First-principles data

## 4H-silicon carbide, under 2.5 GPa pressure
PET-MAD-S 1.6 (machine-learned potential) results
V/N: 10 Å³/atom
measured: SiC (24-layer polytype, R3m) at ambient pressure: volume = 10.37 Å³/atom (diffraction)

## MoPt (#187), (0001) biaxial strain, ε = -3%
MEAM (force field) results
remark: without LO-TO splitting
maximum zone-center phonon frequency (no LO-TO splitting): 306 cm^-1

## TiPtS2Se2 (#6)
SevenNet-l3i5+D3(BJ) (machine-learned potential) results
lowest zone-center optical phonon frequency (negative if imaginary): 45.43 cm^-1

## V6CoNi6 (#166)
PBE results
cell parameter a: 4.654 Å
c-axis lattice parameter: 24.92 Å